| formula | space group | case | theory | remark | result | expt. |
|---|---|---|---|---|---|---|
| LaIrGe3 | I4mm, No. 107 | - | LDA (VWN) | - | calculated band gap 0.00 eV | band gap 0 eV (a metal, no gap) |
| ordered W0.5Mo0.5Se2 | - | 2D form, biaxially strained in plane by +3% | DFT (PBEsol) | - | ionization potential 5.40 eV | - |
| CuPt-ordered InAs0.5Sb0.5 | - | (11-20)-plane biaxial strain: +1.6% | DFT (PBEsol) | - | volume 32.1 Å³ per atom | - |
| BaPbZrSnO6 | Pmmm, No. 47 | - | DFT (PBE) | - | calculated smallest direct gap 3.145 eV | - |
| rutile SnO2 | P4_2/mnm, No. 136 | - | GW (G0W0 from PBE) | - | calculated smallest direct gap 2.467 eV | band gap 3.5 eV (n-type electrode) |
| B2 NiAl | Pm-3m | +0.8% biaxial strain in the (110) plane | DFT (PBEsol) | - | density 6.001 g/cm³; mean distance to the nearest neighbour 2.477 Å; shortest distance from Al to its first shell of neighbours 2.477 Å; longest distance from Al to its first shell of neighbours 2.499 Å; strain normal to the (110) plane -0.545 % | unstrained NiAl (Pm-3m): density 5.86 g/cm³ |
| SnReS4 | P2/m, No. 10 | - | DFT-LDA | - | density of states within about 0.2 eV of the Fermi level 0.617 states/eV per atom | - |
| ordered Sn0.125Ge0.75Si0.125 | R3m, No. 160 | (11-20)-plane biaxial strain: +2% | DFT (PBEsol) | - | strain normal to the (11-20) plane -1.014 % | - |
| wurtzite ZnTe | P63mc | - | PBEsol+D3 | - | volume 27.0 Å³ per atom | volume 27.59 Å³/atom (diffraction) |
| Sr3ZnIrO6 | R-3c, No. 167 | - | DFT (PBEsol) | - | net magnetic moment 0.09 μB per atom | - |
| KInTe2 | I4/mcm, No. 140 | (110)-plane biaxial strain: +1.5% | DFT (PBE) | - | hole mass (harmonic mean over directions) 0.654 m_e; energy relative to the unstrained cell 1.834 meV/atom; mean in-plane stress, positive in tension 0.541 GPa | - |
| monoclinic ZnWO4 | - | - | DFT (PBEsol) | - | calculated band gap 2.80 eV | - |
| Pb2ZrSnO6 | P4mm, No. 99 | under uniaxial strain of -1.2% in the [001] direction | DFT (PBE) | - | hole mass (harmonic mean over directions) 0.684 m_e | - |
| InAgSe | P4/mmm, No. 123 | - | SevenNet-l3i5 (machine-learned potential) | - | lowest optical phonon at the zone centre (negative if imaginary) -36.20 cm⁻¹ | - |
| Ge7C | P3m1 | - | PET-OMat-S (machine-learned potential) | - | volume 20.9 Å³ per atom | - |
| LiOH | P4/nmm, No. 129 | under uniaxial strain of -1.6% in the [110] direction | PBEsol+D3(BJ)-ATM | - | volume 8.1 Å³ per atom | unstrained LiOH (P4/nmm): volume 9.08 Å³/atom (diffraction) |
| Co3Pd | P-6m2, No. 187 | - | WC | - | net magnetic moment 1.38 μB per atom | - |
| MgIn2GeO6 | P-6m2, No. 187 | - | MACE-MPA-0 (machine-learned potential) | - | shear modulus (Hill average) 47.79 GPa; Young's modulus (Hill average) 128.6 GPa; elastic constant C11 211.2 GPa; elastic constant C12 145.5 GPa; elastic constant C13 100.4 GPa; elastic constant C33 164.9 GPa | - |
| SrPbTi2O6 | Imm2, No. 44 | - | DFT (r2SCAN) | - | mean electron effective mass 0.78 electron masses | - |
| Ruddlesden–Popper Ca3Mn2O7 | Cmc2_1, No. 36 | under uniaxial strain of -1.5% in the [001] direction | mBJ | - | largest spin moment on one atom 2.503 μB | - |
| WS2 | - | 2D form | DFT (PBE) | - | ionization potential 5.71 eV | - |
| TaVC2 | P-6m2, No. 187 | under uniaxial strain of +2% in the [0001] direction | DFT-LDA | - | volume 9.8 Å³ per atom | - |
| 2H-PbI2 | - | (0001)-plane biaxial strain: -3% | GW (G0W0 from PBE) | - | calculated band gap 3.13 eV | unstrained PbI2 (P-3m1): band gap 2.3 eV |
| Rb2AgInCl6 double perovskite | Fm-3m, No. 225 | (001)-plane biaxial strain: -1.5% | mBJ | - | mean electron effective mass 0.40 electron masses | - |
| YTaO4 | P-4m2, No. 115 | - | DFT (PBE) | - | calculated band gap 2.42 eV | YTaO4 (phase not stated): optical gap 5.1 eV (absorbance spectrum) |
| CSiO4 | F-43m, No. 216 | - | DFT (PBE) | - | volume 13.5 Å³ per atom | - |
| Bi5SbTe9 | - | 2D form, biaxially strained in plane by +1% | DFT (PBEsol) | doubtful | hole mass (harmonic mean over directions) 0.973 m_e | - |
| Tl | Fm-3m | - | DFT (PBE) | - | volume 31.1 Å³ per atom | Tl (P63/mmc): volume 28.04 Å³/atom (5 K, diffraction) |
| Ba2ZrHfO6 | P4/mmm, No. 123 | cell parameters taken from Ba2ZrTiO6 | DFT (PBE) | - | mean distance to the nearest neighbour 2.232 Å; mean distance from the Hf site to its 6 nearest neighbours 2.061 Å | - |
| SnGeSi6O16 | C2 | -1% biaxial strain in the (010) plane | HSE06@PBE | - | calculated smallest direct gap 5.864 eV | - |
| Co2AlSb | Pmn2_1, No. 31 | - | DFT (PBE) | - | density 7.782 g/cm³; mean distance to the nearest neighbour 2.488 Å; lattice constant a 3.991 Å; lattice constant b 5.482 Å; lattice constant c 5.201 Å; mean distance from the Co site to its first shell of neighbours 2.625 Å | - |
| Ga3Ge2 | P4/mbm, No. 127 | - | DFT (r2SCAN) | - | density 6.069 g/cm³; mean distance to the nearest neighbour 2.676 Å; lattice constant a 6.959 Å; lattice constant c 4.005 Å | - |